Q: What does DFT-PBEsol give for the barium nickel arsenide BaNiAs (P-6m2) (remark: without LO-TO splitting)?
A: The highest optical phonon frequency at Γ is 236 cm-1.

Q: What does DFT-r2SCAN give for ordered Cd0.25Hg0.75Te (Amm2) (remark: without LO-TO splitting)?
A: The highest optical phonon frequency at Γ is 141 cm-1.

Q: What does PET-OMat-S (machine-learned potential) give for intermetallic CaGa2Al2 (P4/nmm) (remark: without LO-TO splitting)?
A: The highest optical phonon frequency at Γ is 337 cm-1.

Q: What does PET-OMAD-S+D3(BJ) (machine-learned potential) give for K4Cu4SeS3 (Imm2) (+2.4% equibiaxial strain in (010)) (remark: without LO-TO splitting)?
A: The highest optical phonon frequency at Γ is 299 cm-1.

Q: What does DFT-PBEsol give for the lithium tantalum osmium germanide LiTaOsGe (F-43m) (remark: without LO-TO splitting)?
A: The highest optical phonon frequency at Γ is 432 cm-1.

Q: What does MACE-MPA-0 (machine-learned potential) give for intermetallic Nb6InBi (Pm-3) (remark: without LO-TO splitting)?
A: The highest optical phonon frequency at Γ is 187 cm-1.

Task: estimate the DFT-HSE06 result for intermetallic LaCu2Sn3 (P6/mmm) (remark: without LO-TO splitting).
Answer: highest optical phonon frequency at Γ 187 cm-1

Task: estimate the HSE12 result for intermetallic Rh5Mg (Cmmm) (remark: without LO-TO splitting).
Answer: highest optical phonon frequency at Γ 315 cm-1

Q: What does PET-OMat-S (machine-learned potential) give for the tin indium telluride Sn2In2Te5 (Cm) (remark: without LO-TO splitting)?
A: The highest optical phonon frequency at Γ is 134 cm-1.

Q: What does PET-OMAD-S+D3(BJ) (machine-learned potential) give for YLu2F3Br6 (C2/m) (uniaxial [001] strain of -1%) (remark: without LO-TO splitting)?
A: The highest optical phonon frequency at Γ is 483 cm-1.

As measured, unstrained MoS2 (P63/mmc) has a highest zone-centre phonon of 470 cm⁻¹ (300 K, infrared reflectivity).
Q: What does r²SCAN+D3(BJ) give for 3R-MoS2 (under +3.6% shear between [1-100] and [0001]) (remark: without LO-TO splitting)?
A: The highest optical phonon frequency at Γ is 471 cm-1.

Task: estimate the vdW-DF3-opt1 result for the rhodium platinum arsenide RhPtAs (F-43m) (remark: without LO-TO splitting).
Answer: highest optical phonon frequency at Γ 211 cm-1

Q: What does DFT-PBEsol give for Al2BAs3 (P3m1) (P = 1.5 GPa) (remark: without LO-TO splitting)?
A: The highest optical phonon frequency at Γ is 636 cm-1.

Task: estimate the DFT-r2SCAN result for the gold gallium aluminum antimonide AuGa4AlSb6 (P3m1) (remark: without LO-TO splitting).
Answer: highest optical phonon frequency at Γ 315 cm-1

Task: estimate the PET-OMAD-S (machine-learned potential) result for the tin platinum telluride SnPtTe4 (P2/m) (remark: without LO-TO splitting).
Answer: highest optical phonon frequency at Γ 177 cm-1

Q: What does PET-OMat-S (machine-learned potential) give for the lithium copper silicide Li4CuSi (P4/mmm) (remark: without LO-TO splitting)?
A: The highest optical phonon frequency at Γ is 388 cm-1.

Q: What does DFT-r2SCAN give for SnGeSi (P3m1) (-2% equibiaxial strain in (0001)) (remark: without LO-TO splitting)?
A: The highest optical phonon frequency at Γ is 460 cm-1.

Task: estimate the DFT (LDA) result for ilmenite ZnSnO3 (remark: without LO-TO splitting).
Answer: highest optical phonon frequency at Γ 625 cm-1

Q: What does DFT-PBEsol give for intermetallic Sc4MgAg (P4/mmm) (remark: without LO-TO splitting)?
A: The highest optical phonon frequency at Γ is 240 cm-1.

Task: estimate the DFT-HSE06 result for Rb4RuO4 (C2/m) (+3.38% shear strain between [100] and [010]) (remark: without LO-TO splitting).
Answer: highest optical phonon frequency at Γ 716 cm-1

Q: What does DFT-PBEsol give for Ti2W3C2N3 (P-6m2) (remark: without LO-TO splitting)?
A: The highest optical phonon frequency at Γ is 745 cm-1.

Q: What does DFT-PBEsol give for the yttrium niobium selenide YNbSe4 (C2/c) (+2% equibiaxial strain in (010)) (remark: without LO-TO splitting)?
A: The highest optical phonon frequency at Γ is 269 cm-1.

Q: What does DFT-PBEsol give for the tin lead silicide Sn3PbSi2 (Imm2) (+1.2% equibiaxial strain in (100)) (remark: without LO-TO splitting)?
A: The highest optical phonon frequency at Γ is 313 cm-1.

In experiments on Cl (Cmce), the highest zone-centre phonon is 540 cm⁻¹ (15 K, Raman spectroscopy).
Task: estimate the HSE06+D3(BJ) result for Cl (P21/c) (remark: doubtful: it relaxed to a cell whose proportions differ from the given one's by over 8%; without LO-TO splitting).
Answer: highest optical phonon frequency at Γ 551 cm-1

Experimentally, unstrained BP (zinc blende, F-43m) has a highest zone-centre phonon of 794 cm⁻¹ (300 K, Raman scattering).
Q: What does DFT-r2SCAN give for wurtzite BP (uniaxial [11-20] strain of -1.6%) (remark: without LO-TO splitting)?
A: The highest optical phonon frequency at Γ is 837 cm-1.

Q: What does DFT-r2SCAN give for intermetallic TaAu (P4/nmm) (remark: without LO-TO splitting)?
A: The highest optical phonon frequency at Γ is 146 cm-1.

Q: What does DFT-r2SCAN give for TaRh2Zn (I4/mmm) (remark: without LO-TO splitting)?
A: The highest optical phonon frequency at Γ is 217 cm-1.

Measurements on N2 (Pa-3) at ambient pressure find a highest zone-centre phonon of 2328 cm⁻¹ (Raman).
Task: estimate the PBEsol+D3(BJ) result for N (P42/mnm) (P = 2 GPa) (remark: without LO-TO splitting).
Answer: highest optical phonon frequency at Γ 2443 cm-1

Task: estimate the DFT-r2SCAN result for the molybdenum chromium nitride MoCrN (P4/nmm) (in the NbCrN lattice) (remark: without LO-TO splitting).
Answer: highest optical phonon frequency at Γ 526 cm-1

Q: What does DFT-PBEsol give for ordered In0.5Ga0.5N (R-3m) (in the ScGaN2 lattice) (remark: without LO-TO splitting)?
A: The highest optical phonon frequency at Γ is 621 cm-1.

Q: What does DFT-HSE06 give for ZnIn3PTe4 (P1) (remark: without LO-TO splitting)?
A: The highest optical phonon frequency at Γ is 319 cm-1.

Q: What does PET-OMAD-S (machine-learned potential) give for the barium magnesium antimonide BaMg2Sb2 (Fddd) (remark: without LO-TO splitting)?
A: The highest optical phonon frequency at Γ is 275 cm-1.